DFT (PBE) predicts that CsRbAu2 (R-3m) has a volume of 48 Å³/atom.

rev-vdW-DF2 gives GeH3Cl (Cmc21) a volume of 16 Å³/atom.

r2SCAN+rVV10 gives Y₂Li₃AsP₂ (R3̄m, no. 166) a volume of 18 Å³/atom.

DFT (r2SCAN) predicts that ZnFeLiP₂ (Pccm, no. 49) has a volume of 18 Å³/atom.

DFT (PBE) predicts that GdRbCs₂I₆ (P31c, no. 159) has a volume of 60 Å³/atom.

DFT (r2SCAN) gives Au₂PtCs₄ (I4̄2d, no. 122) a volume of 42 Å³/atom.

DFT (r2SCAN) gives V₃Cr₂Se₆ (P312, no. 149) a volume of 19 Å³/atom.

DFT (r2SCAN) predicts that AuKSb (P6₃/mmc, no. 194) has a volume of 32 Å³/atom.

Experimentally, PbO2 (P42/mnm) has a volume of 13.88 Å³/atom (diffraction). DFT (r2SCAN) predicts that PbO₂ (Pnma, no. 62) has a volume of 15 Å³/atom.

DFT (r2SCAN) gives LiTcO4 (C2/c) a volume of 15 Å³/atom.

DFT (PBE) predicts that Al₃GaZn₂Co₂ (C2/m, no. 12) has a volume of 15 Å³/atom.

hybrid DFT (HSE06) predicts that TlMn₂SbTe (I4mm, no. 107) has a volume of 30 Å³/atom.